Simulation summary

* trigonal BaGe<sub>2</sub> (P-3m1): RPA@r²SCAN ΔE<sub>f</sub> -0.56 eV/atom
* tetragonal FeMnNi<sub>4</sub>Si<sub>2</sub> (P4/mmm): DFT-PBEsol ΔE<sub>f</sub> -0.38 eV/atom
* Mn2CoGa (F-43m): DFT (r2SCAN) (remark: doubtful: the run may have ended in a false, metastable or unconverged electronic or spin state) a-axis length 5.896 angstrom, theoretical density 7.730 g/cm3, mean nearest-neighbour distance 2.553 angstrom, average nearest-neighbor distance around Mn (CN = 8) 2.553 angstrom; vs experimental value: a = 5.877 Å (polycrystal, powder XRD)
* F<sub>2</sub>NpO<sub>2</sub>, 2D slab, bilayer, parallel stacking, O over O: LDA+U magnetic moment 0.20 Bohr magnetons per atom
* monoclinic AgAuLa<sub>2</sub>O<sub>4</sub> (P2), 2/2 superlattice: DD-RSH-CAM computed E<sub>gap</sub> 3.54 eV
* CsSnClBr2 (Amm2): PBEsol+D3(BJ) (remark: doubtful: it includes the strain energy of another functional's geometry) ΔE<sub>f</sub> -1.53 eV/atom
* tetragonal ordered Cr<sub>2</sub>Mn<sub>3</sub>Al<sub>0.5</sub>In<sub>0.5</sub> (P4/mmm), 1/1 superlattice: SOGGA ΔE<sub>f</sub> -0.04 eV/atom
* 3C-SiC (F-43m): G0W0+BSE 589 nm refractive index with excitonic contributions included 2.662; vs experimental value: refractive index 2.639 (3C, at 633 nm, 300 K, electro-optic coefficient measurement)
* hexagonal GaNbTa (P6<sub>3</sub>/mmc): hybrid DFT (HSE06) (remark: doubtful: it includes the strain energy of another functional's geometry) ΔE<sub>f</sub> -0.26 eV/atom
* monoclinic BaCuLaSe<sub>3</sub> (P2<sub>1</sub>/m): DFT (r2SCAN) electron effective mass 0.57 m_0
* tetragonal ordered Sn<sub>0.5</sub>Ge<sub>0.5</sub>S<sub>2</sub> (I-4), 1/1 superlattice: DFT-PBEsol electron effective mass 0.34 m_0
* FePdNi4 (P-3m1), 2 + 2 superlattice: DFT-PBEsol (remark: doubtful) N(E) within ~0.4 eV of E<sub>F</sub> 1.328 states/eV per atom, spin polarisation in the vicinity of the Fermi level -55.94 %, highest spin moment of any atom 2.524 μB
* orthorhombic KO (Cmce): PBEsol+D3(BJ) (remark: doubtful: it includes the strain energy of another functional's geometry) ΔE<sub>f</sub> -1.21 eV/atom; vs experimental value: formation enthalpy -495.8 kJ/mol for K2O2 (298 K)
* tetragonal CsFrH<sub>2</sub>Pt (I4mm), 1/1 superlattice: vdW-DF2 ΔE<sub>f</sub> -0.43 eV/atom
* monoclinic In<sub>3</sub>Ni<sub>4</sub>Sn<sub>3</sub> (P2/m), 1/1 superlattice: DFT-PBEsol N(E) within ~0.4 eV of E<sub>F</sub> 0.410 states/eV per atom, G<sub>Hill</sub> 39.30 GPa, isotropic Young's modulus in the Voigt–Reuss–Hill (VRH) scheme 104.6 GPa, Poisson's ratio (Hill) 0.331, aggregate compressional wave velocity V<sub>P</sub> 4.202 km s⁻¹, transverse elastic wave velocity in the polycrystal 2.115 km s⁻¹
* Cr2C (I4/mcm): SevenNet-0 (machine-learned potential) ΔE<sub>f</sub> -0.19 eV/atom
* tetragonal Ba<sub>2</sub>BiN<sub>6</sub>Sc (P4/mmm), 2/2 superlattice: HISS (remark: doubtful: the cells may be in different spin or electronic states, so their differences needn't come from the stated change) atomic volume 16.0 Å3/atom
* monoclinic MnMo<sub>2</sub>O<sub>8</sub>Zn (P2), 1/1 superlattice: DFT (LDA) highest spin moment of any atom 4.228 μB
* IrRhCo8 (P2/m), 1 + 1 superlattice: DFT-PBEsol average nearest-neighbor distance around Ir (CN = 12) 2.540 angstrom, average nearest-neighbor distance around Rh (CN = 12) 2.538 angstrom
* orthorhombic Ir<sub>5</sub>Mn (Cmmm): BEEF-vdW N(E) within ~0.4 eV of E<sub>F</sub> 0.915 states/eV per atom, spin polarisation in the vicinity of the Fermi level 23.63 %, highest spin moment of any atom 2.493 μB
* tetragonal CoFeNi<sub>2</sub> (P4/mmm): DFT-PBEsol ΔE<sub>f</sub> -0.05 eV/atom
* tetragonal Hf<sub>2</sub>InSc<sub>4</sub>Tl (P4/mmm), 3/3 superlattice: HISS N(E) within ~0.4 eV of E<sub>F</sub> 0.751 states/eV per atom
* CeCuSi (P63/mmc): TASK magnetic moment 0.34 Bohr magnetons per atom; vs experimental value: saturation moment per atom 0.4 μB (powder, 4.2 K, magnetization to 35 T extrapolated to zero field)
* monoclinic Ir<sub>5</sub>Pd<sub>5</sub>Ta<sub>2</sub> (P2/c), 2/2 superlattice: OFR2 N(E) within ~0.4 eV of E<sub>F</sub> 0.735 states/eV per atom